Simulation summary

formula	symmetry	system	method	remark	result	experiment
Re2La3O10	C2/m	temperature: 300	Boltzmann equation in PET-OMat, on a structure that the potential relaxed and DFT didn't	without scattering by spins	mean lattice thermal conductivity at 300 K by the Boltzmann equation in a learned potential 2.09 W/(m K); lattice thermal conductivity in its best direction at 300 K by the Boltzmann equation in a learned potential 2.40 W/(m K); lattice thermal conductivity in its worst direction at 300 K by the Boltzmann equation in a learned potential 1.66 W/(m K); ratio of the best direction's lattice thermal conductivity to the worst's at 300 K by the Boltzmann equation in a learned potential 1.45; mean lattice thermal conductivity with one isotope of each element at 300 K by the Boltzmann equation in a learned potential 2.09 W/(m K); lattice thermal conductivity along a at 300 K by the Boltzmann equation in a learned potential 2.14 W/(m K)	-
SbSiTe3	R-3	temperature: 300	Boltzmann equation in PET-MAD, on a structure that the potential relaxed and DFT didn't	-	mean lattice thermal conductivity at 300 K by the Boltzmann equation in a learned potential 2.72 W/(m K); lattice thermal conductivity in its best direction at 300 K by the Boltzmann equation in a learned potential 3.69 W/(m K); lattice thermal conductivity in its worst direction at 300 K by the Boltzmann equation in a learned potential 0.79 W/(m K); ratio of the best direction's lattice thermal conductivity to the worst's at 300 K by the Boltzmann equation in a learned potential 4.69; mean lattice thermal conductivity with one isotope of each element at 300 K by the Boltzmann equation in a learned potential 2.75 W/(m K); mean width of the phonons, as a share of their frequency, at 300 K by the Boltzmann equation in a learned potential 1.30 %	thermal conductivity 1 W/(m K) (polycrystal, 310 K, less the electrons' part)
SrBi2O6	P-31m	temperature: 300	Boltzmann equation in PET-MAD, on a structure that the potential relaxed and DFT didn't	-	mean lattice thermal conductivity at 300 K by the Boltzmann equation in a learned potential 6.38 W/(m K); lattice thermal conductivity in its best direction at 300 K by the Boltzmann equation in a learned potential 7.61 W/(m K); lattice thermal conductivity in its worst direction at 300 K by the Boltzmann equation in a learned potential 3.92 W/(m K); ratio of the best direction's lattice thermal conductivity to the worst's at 300 K by the Boltzmann equation in a learned potential 1.94; mean lattice thermal conductivity with one isotope of each element at 300 K by the Boltzmann equation in a learned potential 6.39 W/(m K); mean width of the phonons, as a share of their frequency, at 300 K by the Boltzmann equation in a learned potential 1.22 %	-
InCdSbTe	R3m	temperature: 300	Boltzmann equation in PET-MAD, on a structure that the potential relaxed and DFT didn't	-	mean lattice thermal conductivity at 300 K by the Boltzmann equation in a learned potential 5.93 W/(m K); lattice thermal conductivity in its best direction at 300 K by the Boltzmann equation in a learned potential 6.05 W/(m K); lattice thermal conductivity in its worst direction at 300 K by the Boltzmann equation in a learned potential 5.67 W/(m K); ratio of the best direction's lattice thermal conductivity to the worst's at 300 K by the Boltzmann equation in a learned potential 1.07; mean lattice thermal conductivity with one isotope of each element at 300 K by the Boltzmann equation in a learned potential 5.99 W/(m K); mean width of the phonons, as a share of their frequency, at 300 K by the Boltzmann equation in a learned potential 1.55 %	-